Computed values

formula, space group, case, functional, remark, result, experimental value
orthorhombic CoSnH3, Cmcm, -, LDA, -, density of states within about 0.2 eV of the Fermi energy 0.351 states/eV per atom, -
Zr5C2As3, R-3m, -, PBEsol, -, D_calc 6.989 g/cm3; avg. NN distance rNN 2.505 angstrom; length of lattice vector a 3.534 angstrom; c-axis length 46.45 angstrom; average nearest-neighbor distance at the 6-coordinate As site 2.691 angstrom, -
orthorhombic LaZnSn, Ima2, -, SevenNet-0 (machine-learned potential), doubtful: it relaxed to a cell whose proportions differ from the given one's by over 8%, heat of formation -0.6 eV/atom, -
FeGa2S4, -, "2D slab, +2.25% biaxial strain in its plane", rSCAN, -, net magnetization 0.6 Bohr magnetons per atom, -
trigonal InGa2Bi3, P3m1, +1.6% biaxial strain in the (0001) plane, SevenNet-l3i5 (machine-learned potential), -, strain energy Es 3.455 meV atom⁻¹; mean in-plane stress (negative in compression) 0.971 GPa, -
ordered NbW0.5Mo0.5S3Se, -, "2D slab, +1.5% biaxial strain in its plane", PBEsol, -, avg. NN distance rNN 2.439 angstrom; thickness between the outermost atoms 3.231 angstrom; shortest center-to-vertex distance in the S coordination polyhedron 2.406 angstrom; maximum first-shell S–neighbour separation r_max 2.468 angstrom, -
Cd2SSe, Cm, Cm order with 50% unlike pairs, HSE06@PBE, "doubtful: the k-mesh, or the interpolation on it, may be too coarse", calculated bandgap 1.6 eV, -
trigonal B3NP2, P3m1, -, LDA, -, conduction-band effective mass 0.41 mₑ, -
TlI, -, sheet, r2SCAN, -, lowest zone-center optical phonon frequency (negative if imaginary) 20.31 cm⁻¹, -
rhombohedral NiFe, R-3m, -, r2SCAN, -, net magnetization 1.7 Bohr magnetons per atom, "Fe0.5Ni0.5 (alloy, Fm-3m): saturation moment per atom = 1.56 μB (single crystal, 300 K, disordered, volume magnetization)"
MgRu6As2P2, Amm2, -, PBE, -, length of lattice vector a 3.635 angstrom; b-axis length 7.062 angstrom; c-axis length 12.46 angstrom; D_calc 8.748 g/cm3; avg. NN distance rNN 2.441 angstrom; shortest center-to-vertex distance in the Mg coordination polyhedron 2.831 angstrom, -
orthorhombic Sr3ZrHfTiO9, Amm2, +0.75% biaxial strain in the (100) plane, r2SCAN, -, calculated lowest direct band-gap energy E_dir 3.329 eV, -
antiperovskite Sr3NBi, -, -, PBEsol+D3(BJ), -, polycrystalline shear modulus in the Voigt-Reuss-Hill approximation 43.42 GPa; polycrystalline Young's modulus (Hill) 102.1 GPa; elastic stiffness constant C11 115.8 GPa; elastic stiffness constant C12 20.76 GPa; elastic stiffness constant C44 40.89 GPa; Poisson's ratio (Voigt–Reuss–Hill average) 0.175, -
trigonal InGaAlP3, P3m1, started as P3m1 (form 2), SevenNet-0 (machine-learned potential), -, energy relative to the P3m1 (form 1) phase 0.380 meV atom⁻¹, -
Hf2ZrSiO8, I-4m2, -, revPBE, -, calculated lowest direct band-gap energy E_dir 4.428 eV, -
tetragonal ordered Mg0.5Zn0.5O, P4/mmm, +3% biaxial strain in the (001) plane, LDA+U, -, calculated lowest direct band-gap energy E_dir 2.851 eV, "Mg0.5Zn0.5O (alloy, P63mc): band gap = 4.5 eV (film)"